crystal	symmetry	system	experiment	theory	remark	result
CrB-type GeY	Cmcm	-	-	DFT-PBEsol	-	DOS within ~0.2 eV of EF 0.508 states/eV per atom
Ga3N2P2Sb	Pm	at 20 GPa	-	r²SCAN+rVV10	-	DOS within ~0.2 eV of EF 0.249 states/eV per atom
MoNbN2 (molybdenum niobium nitride)	P-6m2	+1.6% uniaxial strain along [0001]	-	DFT-PBE	-	DOS within ~0.2 eV of EF 0.505 states/eV per atom; Fermi-surface average of vF 3.600 10⁵ m/s; energy relative to the unstrained structure 4.217 meV per atom; tension-positive uniaxial stress 7.993 GPa
WSnSe4	-	sheet	-	DFT-PBEsol	-	DOS within ~0.2 eV of EF 0.439 states/eV per atom
LiGaGe (lithium gallium germanide)	P6_3mc	+2% biaxial strain in the (0001) plane	-	PBE+D3(BJ)	doubtful	DOS within ~0.2 eV of EF 0.107 states/eV per atom
intermetallic Mg5LaY4	P4/mmm	-1.5% uniaxial strain along [100]	-	optB88-vdW	-	DOS within ~0.2 eV of EF 1.213 states/eV per atom; energy relative to the unstrained structure 0.343 meV per atom; tension-positive uniaxial stress -0.309 GPa
intermetallic TiTa	Cmmm	+1% biaxial strain in the (001) plane	-	DFT-PBE	-	DOS within ~0.2 eV of EF 1.740 states/eV per atom; Fermi-surface average of vF 3.604 10⁵ m/s
Ti	Fm-3m	-	-	DFT (LDA)	-	DOS within ~0.2 eV of EF 1.585 states/eV per atom; Fermi-surface average of vF 3.773 10⁵ m/s; ΔE vs. BCC -37.66 meV per atom
Br5ClFeMg2	P3m1	-	-	DFT-r2SCAN	-	DOS within ~0.2 eV of EF 0.318 states/eV per atom; spin polarisation in the vicinity of the Fermi level -100 %; maximum atom-resolved spin moment 3.600 μB
GeSe4Ti	Cmmm	-	-	DFT (LDA)	-	DOS within ~0.2 eV of EF 0.458 states/eV per atom
SbFeCTe	Pmn21	on the lattice of RuFeCTe	-	DFT-PBEsol	-	DOS within ~0.2 eV of EF 0.492 states/eV per atom; maximum atom-resolved spin moment 0.280 μB
Cr3NiAs4 (chromium nickel arsenide)	P-3m1	-	-	DFT-r2SCAN	-	DOS within ~0.2 eV of EF 0.359 states/eV per atom; spin polarisation in the vicinity of the Fermi level 46.48 %; maximum atom-resolved spin moment 3.358 μB
LuAgSn	P-62m	-	-	DFT-r2SCAN	-	DOS within ~0.2 eV of EF 0.130 states/eV per atom
intermetallic PtRhCu2	R3m	on the lattice of PtNiCu2	-	optB88-vdW	-	DOS within ~0.2 eV of EF 1.059 states/eV per atom; Fermi-surface average of vF 3.419 10⁵ m/s
ψ-Au3In2	-	-	-	vdW-DF-cx	-	DOS within ~0.2 eV of EF 0.291 states/eV per atom
LaO2TeTi	P4/mmm	-	-	DFT-PBE	-	DOS within ~0.2 eV of EF 0.442 states/eV per atom; spin polarisation in the vicinity of the Fermi level 7.14 %; maximum atom-resolved spin moment 0.101 μB
SrY2CoO5 (strontium yttrium cobalt oxide)	Immm	-2.4% biaxial strain in the (001) plane	-	DFT-PBEsol	-	DOS within ~0.2 eV of EF 0.164 states/eV per atom; spin polarisation in the vicinity of the Fermi level -45.86 %; energy relative to the unstrained structure 14.89 meV per atom; mean biaxial stress (tension positive) -8.135 GPa
ZrVWC2 (zirconium vanadium tungsten carbide)	R3m	-	-	vdW-DF-cx	-	DOS within ~0.2 eV of EF 0.329 states/eV per atom
niobium nitride (NbN)	Fm-3m	-	shear modulus = 165 GPa (Voigt average of elastic constants measured by neutron scattering), Young's modulus = 360 GPa (cubic, 298 K), C11 = 608 GPa (295 K, neutron scattering), C12 = 134 GPa (295 K, neutron scattering)	optB88-vdW	-	DOS within ~0.2 eV of EF 0.475 states/eV per atom; Fermi-surface average of vF 8.172 10⁵ m/s; Hill shear modulus 126.9 GPa; VRH Young's modulus 334.4 GPa; C11 653.5 GPa; C12 132.8 GPa
Ti4VCN4	Immm	-0.8% biaxial strain in the (001) plane	-	DFT-PBE	-	DOS within ~0.2 eV of EF 0.460 states/eV per atom
CrN	P-6m2	-	-	PW91	-	DOS within ~0.2 eV of EF 0.710 states/eV per atom; Fermi-surface average of vF 3.304 10⁵ m/s
ZrTa2Nb2N5 (zirconium tantalum niobium nitride)	R3m	-	-	DFT-r2SCAN	doubtful	DOS within ~0.2 eV of EF 0.438 states/eV per atom
rock-salt ZrN	Fm-3m	-	-	DFT (LDA)	-	DOS within ~0.2 eV of EF 0.319 states/eV per atom; Fermi-surface average of vF 10.56 10⁵ m/s
V3B4 (vanadium boride)	Immm	-1% biaxial strain in the (010) plane	-	DFT-r2SCAN	-	DOS within ~0.2 eV of EF 0.382 states/eV per atom; energy relative to the unstrained structure 3.770 meV per atom; mean biaxial stress (tension positive) -7.139 GPa
Zr2TiN3	P-3m1	-	-	DFT-r2SCAN	-	DOS within ~0.2 eV of EF 0.332 states/eV per atom
dhcp cobalt	-	-	Co (phase not stated): ordered moment = 1.71 μB (for Co, spin moment, 3d plus 4s, neutron diffraction)	DFT-PBEsol	-	DOS within ~0.2 eV of EF 0.866 states/eV per atom; Fermi-surface average of vF 3.354 10⁵ m/s; spin polarisation in the vicinity of the Fermi level -64.91 %; maximum atom-resolved spin moment 1.694 μB; structural energy difference relative to the I4/mmm form -104.0 meV per atom
cobalt monosilicide (CoSi)	Fm-3m	-	-	DFT-PBEsol	-	DOS within ~0.2 eV of EF 0.719 states/eV per atom; structural energy difference relative to the P213 form 760.5 meV per atom
AlP	P-6m2	-	-	LDA (VWN)	-	DOS within ~0.2 eV of EF 0.304 states/eV per atom; Fermi-surface average of vF 11.56 10⁵ m/s
MoRu	P-6m2	-2% uniaxial strain along [11-20]	-	DFT-PBEsol	-	DOS within ~0.2 eV of EF 0.870 states/eV per atom; Fermi-surface average of vF 5.211 10⁵ m/s; energy relative to the unstrained structure 6.140 meV per atom; tension-positive uniaxial stress -7.358 GPa
Al2IN	P-6m2	-	-	r²SCAN+rVV10	-	DOS within ~0.2 eV of EF 0.155 states/eV per atom
WPtS4	P-6m2	-2% biaxial strain in the (0001) plane	-	GFN1-xTB (tight binding)	-	DOS within ~0.2 eV of EF 0.660 states/eV per atom; energy relative to the unstrained structure 3.872 meV per atom; mean biaxial stress (tension positive) -1.802 GPa
Li2ScTa	Pmm2	-	-	DFT-PBEsol	doubtful: the average over energy may be far from the value at the Fermi level itself, and can even change the other way	DOS within ~0.2 eV of EF 0.807 states/eV per atom